GGA-PBEsol gives NiCu2Al (P2/m) (+3.6% (010) biaxial strain, out-of-plane dimension fixed) a density of states within about 0.2 eV of the Fermi level of 0.463 states/eV per atom, a mean Fermi velocity of 5.215 10⁵ m/s, an energy relative to the unstrained cell of 30.68 meV/atom and a mean in-plane stress, positive in tension of 11.02 GPa.
GGA-PBE predicts that ordered Mg1.5Zn0.5SiO4 (R-3m) has a lowest optical phonon at the zone centre (negative if imaginary) of 130.9 cm⁻¹.
PET-OMat-S (machine-learned potential) gives IrAgCu2 (P2/m) an energy of formation of 0.22 eV per atom.
GGA-PBE predicts that carbon (Fd-3m) (under 1.5 GPa pressure) has a Poisson's ratio (Hill average) of 0.071, a longitudinal speed of sound in a polycrystal of 18.03 km/s, a transverse speed of sound in a polycrystal of 12.26 km/s and an elastic Debye temperature of 2228 K. In experiments on C (Fd-3m) at ambient pressure, the longitudinal speed of sound is 18.15 km/s (295 K, Voigt-Reuss-Hill average of measured elastic constants) and the Debye temperature is 2230 K (compiled low-temperature limit). In experiments on C (diamond, Fd-3m) at ambient pressure, the Poisson's ratio is 0.07 (298 K) and the transverse speed of sound is 12300 m/s.
PET-MAD-S 1.6 (machine-learned potential) gives Cu2GeSTe2 (P3m1) an energy of formation of -0.01 eV per atom.
GGA-PBE gives AgCuCl2 (P3m1) (under 2 GPa pressure) a change in volume of -5.211 %.
r2SCAN+D4 gives cubic lanthanum aluminum oxide (Pm-3m) (-0.8% isotropic strain within the (001) plane) a volume of 10.6 Å³ per atom. When unstrained LaAlO3 (Pm-3m) is measured, the volume is 11.11 Å³/atom (diffraction).
GGA-PBEsol predicts that Fe2GeS2Se (Pc) (-1.6% uniaxial strain along [001]) has a mean electron mass of 1.20 electron masses.
AM05 predicts that ordered Sn2.5Si0.5Pb2 (R3m) has a volume of 36.5 Å³ per atom.
PBEsol+D3 predicts that SiGe3O8 (Immm) (-1% biaxial strain in the (001) plane) has a mean electron mass of 0.29 electron masses.
WC gives RuNiCoAl2 (I4mm) a net moment of 0.46 μB per atom.
r²SCAN predicts that ordered Sn0.3125Ge0.6875 (Pmm2) (-1.5% isotropic strain within the (010) plane) has a density of states within about 0.4 eV of the Fermi level of 0.037 states/eV per atom.
MACE-MPA-0 (machine-learned potential) predicts that Zr3Sn3N8 (R3) has a lowest optical phonon at the zone centre (negative if imaginary) of 64.59 cm⁻¹.
HSE03 gives Ga2AlN3 (P3m1) (ordered, space group P3m1, 33% unlike pairs) a theoretical band gap of 3.73 eV. When Ga2AlN3 (alloy, P63mc) is measured, the band gap is 4.09 eV (film, photoluminescence peak).
MEAM (force field) gives Pt5Ni3 (Cmm2) (+2% (100) biaxial strain, out-of-plane dimension fixed) an energy relative to the unstrained cell of 16.96 meV/atom and a mean in-plane stress, positive in tension of 9.411 GPa.
r²SCAN gives HfCo3 (R-3m) a net moment of 0.73 μB per atom. Measurements on HfCo3 (C15, Fd-3m) find a saturation moment per atom of 0.09 μB.